Formula; Space group; System; Functional; Remark; Result; measured
platinum dialuminide; P4/mmm; -; GGA-PBE; -; "density 7.734 g/cm³; mean distance to the nearest neighbour 2.590 Å; lattice constant a 4.211 Å; lattice constant c 3.016 Å; mean distance from the Pt site to its 10 nearest neighbours 2.675 Å"; PtAl2 (Fm-3m): density = 7.963 g/cm³ (X-ray)
Cu2Co3; P-3m1; -; GGA-PBE; -; "density 7.926 g/cm³; mean distance to the nearest neighbour 2.353 Å; lattice constant a 3.897 Å; lattice constant c 4.841 Å; mean distance from the Co site to its first shell of neighbours 2.555 Å"; -
SbNbO4; Pnna; -; GGA-PBE; -; "density 5.434 g/cm³; mean distance to the nearest neighbour 1.936 Å; lattice constant a 5.657 Å; lattice constant b 11.95 Å; lattice constant c 5.041 Å; mean distance from the Sb site to its 4 nearest neighbours 2.140 Å"; SbNbO4 (stibiocolumbite, Pna21): density = 5.68 g/cm³ (calculated from unit cell, X-ray)
arsenic trisulfide; C2/m; -; PBE+D3(BJ); -; "density 3.993 g/cm³; mean distance to the nearest neighbour 2.383 Å; lattice constant a 12.85 Å; lattice constant b 3.573 Å; lattice constant c 8.958 Å; β of the conventional cell 95.77 °"; As2S3 (orpiment, P21/c): density = 3.43 g/cm³ (298 K)
cubic barium titanate; Pm-3m; under biaxial strain of +0.75% in the (110) plane; GGA-PBEsol; -; "density 6.057 g/cm³; mean distance to the nearest neighbour 2.160 Å; shortest distance from Ti to its first shell of neighbours 1.995 Å; longest distance from Ti to its first shell of neighbours 2.007 Å; strain normal to the (110) plane -0.425 %"; unstrained BaTiO3 (cubic, Pm-3m): density = 6.02 g/cm³
Bi2Sc4SeTe8; Cm; -; r²SCAN+D3(BJ); -; "density 6.028 g/cm³; mean distance to the nearest neighbour 2.873 Å; lattice constant a 21.99 Å; lattice constant b 4.168 Å; lattice constant c 11.28 Å; β of the conventional cell 115.2 °"; -
scandium niobate; P-4m2; -; GGA-PBE; -; "density 5.150 g/cm³; mean distance to the nearest neighbour 2.015 Å; lattice constant a 3.516 Å; lattice constant c 5.266 Å; mean distance from the Sc site to its 4 nearest neighbours 2.056 Å"; -
AlB4P5; R3m; -; GGA-PBEsol; -; "density 2.869 g/cm³; mean distance to the nearest neighbour 1.993 Å; lattice constant a 3.286 Å; lattice constant c 41.78 Å; mean distance from the P site to its first shell of neighbours 1.991 Å"; -
Na2NiO2; P21/m; -; GGA-PBEsol; -; "density 3.770 g/cm³; mean distance to the nearest neighbour 2.046 Å; lattice constant a 5.417 Å; lattice constant b 2.800 Å; lattice constant c 8.249 Å; β of the conventional cell 105.8 °"; -
HfSnSe4; Cmmm; -; GGA-PBEsol; -; "density 6.460 g/cm³; mean distance to the nearest neighbour 2.635 Å; lattice constant a 8.878 Å; lattice constant b 9.051 Å; lattice constant c 3.922 Å; mean distance from the Sn site to its 6 nearest neighbours 2.697 Å"; -
Fe2PtCo; Cmmm; -; GGA-PBEsol; -; "density 12.41 g/cm³; mean distance to the nearest neighbour 2.578 Å; lattice constant a 5.184 Å; lattice constant b 7.214 Å; lattice constant c 2.616 Å; mean distance from the Co site to its 12 nearest neighbours 2.586 Å"; -
c-boron phosphide; -; -; r²SCAN; -; "density 2.982 g/cm³; mean distance to the nearest neighbour 1.962 Å; lattice constant a 4.532 Å; mean distance from the B site to its 4 nearest neighbours 1.962 Å"; density = 2.97 g/cm³ (cubic), a = 4.54 Å (300 K)
hexagonal gallium telluride; P6_3/mmc; -; PBE+D3(BJ); -; "density 5.464 g/cm³; mean distance to the nearest neighbour 2.560 Å; lattice constant a 4.075 Å; lattice constant c 16.68 Å; mean distance from the Te site to its 3 nearest neighbours 2.680 Å"; "a = 4.06, c = 16.96 Å (GaS type); GaTe (monoclinic, C2/m): density = 5.44 g/cm³"
SnSi5; P3m1; -; GGA-PBE; -; "density 3.155 g/cm³; mean distance to the nearest neighbour 2.400 Å; lattice constant a 3.999 Å; lattice constant c 9.846 Å; mean distance from the Sn site to its 4 nearest neighbours 2.549 Å"; -
Sc2AlInN4; C2; -; GGA-PBEsol; -; "density 5.480 g/cm³; mean distance to the nearest neighbour 2.145 Å; lattice constant a 6.218 Å; lattice constant b 12.56 Å; lattice constant c 5.429 Å; β of the conventional cell 124.7 °"; -
HfSSe; P3m1; -; PBE+D3(BJ); -; "density 6.980 g/cm³; mean distance to the nearest neighbour 2.584 Å; lattice constant a 3.662 Å; lattice constant c 5.931 Å; mean distance from the Hf site to its 6 nearest neighbours 2.606 Å"; -
Fe2IrNi; P2/m; -; GGA-PBEsol; not the ground state; "density 12.76 g/cm³; mean distance to the nearest neighbour 2.538 Å; lattice constant a 4.362 Å; lattice constant b 2.597 Å; lattice constant c 4.396 Å; β of the conventional cell 108.6 °"; -
MgHF; F-43m; -; GGA-PBEsol; -; "density 2.565 g/cm³; mean distance to the nearest neighbour 2.104 Å; lattice constant a 4.859 Å; mean distance from the Mg site to its 8 nearest neighbours 2.104 Å"; -
LiWO3; Pm-3m; -; r²SCAN; -; "density 6.884 g/cm³; mean distance to the nearest neighbour 2.091 Å; lattice constant a 3.862 Å; mean distance from the Li site to its 12 nearest neighbours 2.731 Å"; -
WRh; P-6m2; -; GGA-PBEsol; -; "density 16.38 g/cm³; mean distance to the nearest neighbour 2.719 Å; lattice constant a 2.760 Å; lattice constant c 4.406 Å; mean distance from the Rh site to its 12 nearest neighbours 2.739 Å"; -
Zr2Si3C4Ge; P3m1; -; rev-vdW-DF2; -; "density 4.673 g/cm³; mean distance to the nearest neighbour 2.038 Å; lattice constant a 3.171 Å; lattice constant c 15.81 Å; mean distance from the Zr site to its first shell of neighbours 2.122 Å"; -
SbBa3; Fm-3m; -; r²SCAN; -; density 5.410 g/cm³; -
zinc blende indium phosphide; F-43m; under biaxial strain of -3% in the (001) plane; GGA-PBE; -; "density 4.728 g/cm³; mean distance to the nearest neighbour 2.555 Å; shortest distance from P to its first shell of neighbours 2.555 Å; longest distance from P to its first shell of neighbours 2.555 Å; strain normal to the (001) plane 3.107 %"; unstrained InP (F-43m): density = 4.79 g/cm³ (theoretical density)
VMoN2; P-6m2; -; GGA-PBE; -; "density 7.693 g/cm³; mean distance to the nearest neighbour 2.110 Å; lattice constant a 2.846 Å; lattice constant c 10.77 Å; mean distance from the V site to its 6 nearest neighbours 2.080 Å"; -
InSc4N5; R-3m; -; GGA-PBE; -; "density 5.137 g/cm³; mean distance to the nearest neighbour 2.264 Å; lattice constant a 3.226 Å; lattice constant c 39.23 Å; mean distance from the In site to its 6 nearest neighbours 2.326 Å"; -
BiGaN2; R-3m; -; GGA-PBEsol; -; "density 9.867 g/cm³; mean distance to the nearest neighbour 2.276 Å; lattice constant a 3.293 Å; lattice constant c 16.49 Å; mean distance from the Bi site to its 6 nearest neighbours 2.518 Å"; -
niobium phosphide; P6_3/mmc; starting prototype: NiAs; GGA-PBEsol; -; "density 6.634 g/cm³; mean distance to the nearest neighbour 2.523 Å; lattice constant a 3.270 Å; lattice constant c 6.695 Å; shortest distance from Nb to another atom 2.523 Å"; NbP (tetragonal, I41md): density = 6.5 g/cm³ (298 K)
Ti2TaNbCo8; P3m1; -; GGA-PBE; -; "density 9.301 g/cm³; mean distance to the nearest neighbour 2.483 Å; lattice constant a 4.746 Å; lattice constant c 7.699 Å; mean distance from the Nb site to its 16 nearest neighbours 2.808 Å"; -
orthorhombic germanium monosulfide; -; -; rev-vdW-DF2; -; "density 4.155 g/cm³; mean distance to the nearest neighbour 2.458 Å; lattice constant a 10.60 Å; lattice constant b 3.685 Å; lattice constant c 4.283 Å; shortest distance from Ge to another atom 2.458 Å"; density = 4.24 g/cm³ (single crystal, 298 K), a = 10.44, b = 3.65, c = 4.3 Å (diffraction, on the paper's own axes)
AlInN2; R-3m; -; GGA-PBE; -; "density 6.578 g/cm³; mean distance to the nearest neighbour 2.158 Å; lattice constant a 3.103 Å; lattice constant c 15.42 Å; mean distance from the Al site to its 6 nearest neighbours 2.106 Å"; -
YIn2AlN4; I4/mmm; -; GGA-PBEsol; -; "density 6.874 g/cm³; mean distance to the nearest neighbour 2.147 Å; lattice constant a 4.675 Å; lattice constant c 8.878 Å; mean distance from the Al site to its 2 nearest neighbours 1.988 Å"; -
InAu3O2; Pmma; -; r²SCAN; -; "density 10.59 g/cm³; mean distance to the nearest neighbour 2.095 Å"; -